| Crystal | Space group | System | Theory | Remark | Calculated band gap [eV] | experiment |
|---|---|---|---|---|---|---|
| GaAg₂CaS₄ | No. 121 | - | HISS | - | 0.00 | - |
| (010) SnNb surface | No. 63 | film 10.2 angstroms in thickness | MS-B86bl | - | 0.00 | - |
| FeRh2Ge | I4/mmm | - | PBEsol+DMFT | - | 0.00 | - |
| (101̄0) Au₅Ba surface | No. 191 | film 16.0 angstroms in thickness | optPBE-vdW | - | 0.00 | bulk Au5Ba (P6/mmm): band gap = 0 eV (a metal, no gap) |
| (010) Bi₅Sb₇ surface | No. 8 | film 6.6 angstroms in thickness | PBEsol+D3(BJ) | - | 0.18 | - |
| (101̄0) MnCsBr₃ surface | No. 194 | film 13.1 angstroms in thickness | r2SCAN | not the ground state | 2.36 | - |
| (001) Bi₄AuPd surface | No. 14 | film 10.2 angstroms in thickness | HSE06 | - | 0.00 | - |
| Ca2Pd | P-62m | - | LDA | - | 0.00 | - |
| Ir3Al4 | R-3m | (0001) surface, 20.2 Å film | PBEsol | - | 0.00 | - |
| (010) NbSmO₄ surface | No. 15 | film 5.5 angstroms in thickness | MVS | - | 1.12 | bulk NbSmO4 (monoclinic fergusonite, C2/c): band gap = 4.95 eV (powder, UV-vis diffuse reflectance) |
| KAs | P212121 | (001) surface, 17.3 Å film | HSE06 | - | 1.32 | - |
| (110) SnCuScS₃ surface | No. 36 | film 7.2 angstroms in thickness | HSE12 | - | 2.40 | - |
| (100) CuAuSrSi₂ surface | No. 119 | film 6.4 angstroms in thickness | HSE06 | - | 0.00 | - |
| (001) WK₃S₄ surface | No. 217 | film 19.0 angstroms in thickness | r2SCAN | - | 0.00 | - |
| (101̄0) InSc₂N surface | No. 194 | film 8.4 angstroms in thickness | HSE06 | - | 0.00 | - |
| (101̄0) ReB2-type RuB₂ surface | No. 194 | film 5.0 angstroms in thickness | MGGAC | - | 0.00 | bulk RuB2 (orthorhombic layered, puckered boron honeycomb, Pmmn): band gap = 0 eV (metallic, no gap) |